DFT results

## TiNi4Au (space group F-43m), under 10 GPa
r²SCAN results
calculated energy band gap: 0.00 eV

## Nb12InAl3 (space group Pmmm), uniaxial strain ∥ [010]: -0.75%
GGA-PBEsol results
calculated energy band gap: 0.00 eV

## KSrCO3F (space group P-6m2), under biaxial strain of -1% in the (0001) plane
HSE06@PBE results
calculated energy band gap: 6.03 eV
measured: unstrained KSrCO3F (P-6m2): optical gap = 6.36 eV (single crystal, UV transmission cut-off wavelength)

## MnH2 (space group I4/mmm)
GGA-PBEsol results
remark: not the ground state
calculated energy band gap: 0.00 eV

## La3Au2Si4 (space group C2/m)
HSEsol results
calculated energy band gap: 0.00 eV

## YTa7O19 (space group P-6c2)
HSE results
calculated energy band gap: 4.83 eV

## Cu2VTe3 (space group P21/m)
DFT-LDA results
calculated energy band gap: 0.00 eV

## ICl3 (space group P-1), under 1 GPa
Hartree-Fock results
calculated energy band gap: 9.61 eV

## YFeC2 (space group P4/nmm)
HSE results
calculated energy band gap: 0.00 eV

## inverse perovskite Ti3InN, uniaxial strain ∥ [001]: -2.4%
r²SCAN results
calculated energy band gap: 0.00 eV

## GeSiO4 (space group I41md), +1.5% biaxial strain in the (001) plane
QSGW results
calculated energy band gap: 7.00 eV

## MnFe5Ni2 (space group P4/mmm)
PBEsol+DMFT results
calculated energy band gap: 0.00 eV

## Hg2Mg3S4Se (space group R3m), applied [11-20]–[0001] shear of +3%
SCAN+rVV10 results
calculated energy band gap: 0.77 eV

## SnZnSe2 (space group P3m1)
r2SCAN+rVV10 results
calculated energy band gap: 0.69 eV

## La2AlLuO6 (space group Pm), uniaxial ε_[001] = +2%, ε⊥ = 0
HSE06@PBE results
calculated energy band gap: 4.98 eV

## La3Al15Zr5O37 (space group Cc)
DFT-LDA results
remark: doubtful: the cells may differ in a second way, such as a distortion that only some of them made, so their differences needn't come from the stated change
calculated energy band gap: 3.73 eV

## Ba4TeSI2 (space group Cmmm)
HSE results
calculated energy band gap: 0.00 eV

## RhRu5 (space group Cmmm)
HSEsol results
calculated energy band gap: 0.00 eV

## Mn3CoNi4 (space group P4/mmm), +3% biaxial strain in the (001) plane
r²SCAN results
calculated energy band gap: 0.00 eV

## NaAgO2 (space group Cmcm)
HLE17 results
calculated energy band gap: 0.82 eV

## Fe7Sn7F34 (space group C2/m)
r²SCAN results
remark: not the ground state
calculated energy band gap: 0.14 eV

## MnPd8 (space group I4/mmm)
HSE results
calculated energy band gap: 0.00 eV

## Cr4BC (space group I422), under biaxial strain of +1.6% in the (001) plane
MN12-SX results
calculated energy band gap: 0.00 eV

## Hg2Sn2TeSSe2 (space group Cm)
vdW-DF-C09 results
calculated energy band gap: 0.00 eV